Calculated properties

MACE-MPA-0 (machine-learned potential) run on Pb3CdS2Se2 (space group R-3m) finished: elastic stiffness coefficient c44 = 24.24 GPa, VRH Poisson's ratio = 0.369, longitudinal acoustic velocity (polycrystalline average) = 3.077 km s⁻¹, speed of sound (shear waves, polycrystal) = 1.403 km s⁻¹, Debye temperature derived from elastic moduli = 157.3 K
PET-MAD-S 1.6 (machine-learned potential) run on Ti2NbCu6 (space group P6/mmm) finished: elastic stiffness coefficient c44 = 17.60 GPa, VRH Poisson's ratio = 0.353, longitudinal acoustic velocity (polycrystalline average) = 4.883 km s⁻¹, speed of sound (shear waves, polycrystal) = 2.329 km s⁻¹, Debye temperature derived from elastic moduli = 329.7 K
MACE-MPA-0 (machine-learned potential) run on SnB2TiO6 (space group R-3) finished: elastic stiffness coefficient c44 = 28.17 GPa, VRH Poisson's ratio = 0.327, longitudinal acoustic velocity (polycrystalline average) = 6.472 km s⁻¹, speed of sound (shear waves, polycrystal) = 3.280 km s⁻¹, Debye temperature derived from elastic moduli = 485.8 K
SevenNet-l3i5 (machine-learned potential) run on YbGa2Al2 (space group I4/mmm) finished: elastic stiffness coefficient c44 = 2.30 GPa, VRH Poisson's ratio = 0.434
SevenNet-0 (machine-learned potential) run on AgCdPS4 (space group I-4) finished: elastic stiffness coefficient c44 = 10.84 GPa, VRH Poisson's ratio = 0.356, longitudinal acoustic velocity (polycrystalline average) = 3.050 km s⁻¹, speed of sound (shear waves, polycrystal) = 1.441 km s⁻¹, Debye temperature derived from elastic moduli = 164.9 K
MACE-MPA-0 (machine-learned potential) run on RhPt3Pd2 (space group P4/mmm) finished: elastic stiffness coefficient c44 = 91.73 GPa, VRH Poisson's ratio = 0.351, longitudinal acoustic velocity (polycrystalline average) = 4.380 km s⁻¹, speed of sound (shear waves, polycrystal) = 2.097 km s⁻¹, Debye temperature derived from elastic moduli = 283.0 K
DFT-PBEsol run on TlSiP (space group R3m) finished: elastic stiffness coefficient c44 = 29.32 GPa, VRH Poisson's ratio = 0.274, longitudinal acoustic velocity (polycrystalline average) = 4.262 km s⁻¹, speed of sound (shear waves, polycrystal) = 2.378 km s⁻¹, Debye temperature derived from elastic moduli = 272.0 K
PET-OMat-S (machine-learned potential) run on ZrTiV3Co (space group R3m) finished: elastic stiffness coefficient c44 = 41.02 GPa, VRH Poisson's ratio = 0.377, longitudinal acoustic velocity (polycrystalline average) = 5.548 km s⁻¹, speed of sound (shear waves, polycrystal) = 2.463 km s⁻¹, Debye temperature derived from elastic moduli = 334.9 K
DFT-PBEsol run on InN (space group P42/mnm) finished: elastic stiffness coefficient c44 = 42.53 GPa, VRH Poisson's ratio = 0.341, calculated Vickers hardness (empirical relation) = 6.723 GPa, longitudinal acoustic velocity (polycrystalline average) = 5.291 km s⁻¹, speed of sound (shear waves, polycrystal) = 2.599 km s⁻¹, Debye temperature derived from elastic moduli = 343.2 K [experimental value: InN (P63mc): Vickers hardness 11.2 GPa; InN (wurtzite, P63mc): Debye temperature 660 K (calorimetric, calorimetry)]
MACE-MPA-0 (machine-learned potential) run on CsMoSeO6 (space group P312) finished: elastic stiffness coefficient c44 = 6.31 GPa, VRH Poisson's ratio = 0.329, longitudinal acoustic velocity (polycrystalline average) = 3.730 km s⁻¹, speed of sound (shear waves, polycrystal) = 1.885 km s⁻¹, Debye temperature derived from elastic moduli = 240.2 K
SevenNet-0 (machine-learned potential) run on BiOF (space group R-3m) finished: elastic stiffness coefficient c44 = 19.73 GPa, VRH Poisson's ratio = 0.295, longitudinal acoustic velocity (polycrystalline average) = 3.240 km s⁻¹, speed of sound (shear waves, polycrystal) = 1.746 km s⁻¹, Debye temperature derived from elastic moduli = 231.1 K
DFT (r2SCAN) run on Ce2Rh3Al (space group R-3m) (remark: doubtful: a missing or small moment may come from starting with too little spin, or none) finished: elastic stiffness coefficient c44 = 16.00 GPa
PET-OMat-S (machine-learned potential) run on alpha-CdIn2Se4 finished: elastic stiffness coefficient c44 = 18.85 GPa, VRH Poisson's ratio = 0.280, longitudinal acoustic velocity (polycrystalline average) = 3.035 km s⁻¹, speed of sound (shear waves, polycrystal) = 1.678 km s⁻¹, Debye temperature derived from elastic moduli = 178.4 K
PET-OMat-S (machine-learned potential) run on Ba5Se4Te (space group I4/m) finished: elastic stiffness coefficient c44 = 14.15 GPa, VRH Poisson's ratio = 0.255, longitudinal acoustic velocity (polycrystalline average) = 3.502 km s⁻¹, speed of sound (shear waves, polycrystal) = 2.009 km s⁻¹, Debye temperature derived from elastic moduli = 196.2 K
PET-OMAD-S (machine-learned potential) run on RbAlAsH (space group P63mc) finished: elastic stiffness coefficient c44 = 22.43 GPa, VRH Poisson's ratio = 0.235, longitudinal acoustic velocity (polycrystalline average) = 4.356 km s⁻¹, speed of sound (shear waves, polycrystal) = 2.563 km s⁻¹, Debye temperature derived from elastic moduli = 298.2 K
PET-OMat-S (machine-learned potential) run on Mo5W4 (space group P-3m1) finished: elastic stiffness coefficient c44 = 139.3 GPa, VRH Poisson's ratio = 0.292, longitudinal acoustic velocity (polycrystalline average) = 5.618 km s⁻¹, speed of sound (shear waves, polycrystal) = 3.047 km s⁻¹, Debye temperature derived from elastic moduli = 402.0 K
PET-MAD-S 1.6 (machine-learned potential) run on CsRb2Ag3As2 (space group R-3m) finished: elastic stiffness coefficient c44 = 12.96 GPa, VRH Poisson's ratio = 0.308, longitudinal acoustic velocity (polycrystalline average) = 2.640 km s⁻¹, speed of sound (shear waves, polycrystal) = 1.390 km s⁻¹, Debye temperature derived from elastic moduli = 147.5 K
PET-OMat-S (machine-learned potential) run on Hf2VNi3 (space group R-3m) finished: elastic stiffness coefficient c44 = 47.45 GPa, VRH Poisson's ratio = 0.314, longitudinal acoustic velocity (polycrystalline average) = 4.654 km s⁻¹, speed of sound (shear waves, polycrystal) = 2.425 km s⁻¹, Debye temperature derived from elastic moduli = 332.3 K
PET-OMat-S (machine-learned potential) run on Zr8In4GaSn3 (space group I4/mmm) finished: elastic stiffness coefficient c44 = 60.91 GPa, VRH Poisson's ratio = 0.335, longitudinal acoustic velocity (polycrystalline average) = 4.278 km s⁻¹, speed of sound (shear waves, polycrystal) = 2.131 km s⁻¹, Debye temperature derived from elastic moduli = 254.4 K
SevenNet-l3i5 (machine-learned potential) run on WSi3C4 (space group R3m) finished: elastic stiffness coefficient c44 = 63.65 GPa, VRH Poisson's ratio = 0.318, longitudinal acoustic velocity (polycrystalline average) = 7.642 km s⁻¹, speed of sound (shear waves, polycrystal) = 3.947 km s⁻¹, Debye temperature derived from elastic moduli = 588.7 K
SevenNet-0 (machine-learned potential) run on Ti2Cu2WRu3 (space group P4mm), keeping the Ta2Ti2WRu3 lattice finished: elastic stiffness coefficient c44 = 31.83 GPa, VRH Poisson's ratio = 0.399, longitudinal acoustic velocity (polycrystalline average) = 4.191 km s⁻¹, speed of sound (shear waves, polycrystal) = 1.722 km s⁻¹, Debye temperature derived from elastic moduli = 231.1 K
PET-OMat-S (machine-learned potential) run on CoPd2CuSn4 (space group P3m1) finished: elastic stiffness coefficient c44 = 53.75 GPa, VRH Poisson's ratio = 0.368, longitudinal acoustic velocity (polycrystalline average) = 3.961 km s⁻¹, speed of sound (shear waves, polycrystal) = 1.811 km s⁻¹, Debye temperature derived from elastic moduli = 226.1 K
DFT-PBEsol run on Ti3PbO (space group Pm-3m) finished: elastic stiffness coefficient c44 = 40.58 GPa, largest local magnetic moment (spin contribution) = 0.436 Bohr magnetons, VRH Poisson's ratio = 0.396, longitudinal acoustic velocity (polycrystalline average) = 4.789 km s⁻¹, speed of sound (shear waves, polycrystal) = 1.986 km s⁻¹, Debye temperature derived from elastic moduli = 272.9 K
EAM (force field) run on PtFe (space group R-3m) finished: elastic stiffness coefficient c44 = 42.98 GPa, VRH Poisson's ratio = 0.388, longitudinal acoustic velocity (polycrystalline average) = 4.052 km s⁻¹, speed of sound (shear waves, polycrystal) = 1.735 km s⁻¹, Debye temperature derived from elastic moduli = 250.6 K [experimental value: PtFe (L1_0, P4/mmm): Debye temperature 340 K (correlated Debye model); PtFe (P4/mmm): Poisson's ratio 0.31 (293 K, electromagnetic acoustic resonance)]